First-principles data

At the r2SCAN+U, at 300 K with vibrations level, spessartine garnet Mn3Al2Si3O12 shows a volume of 10 Å³/atom. Measurements on it find a volume of 9.79 Å³/atom (261 K, diffraction).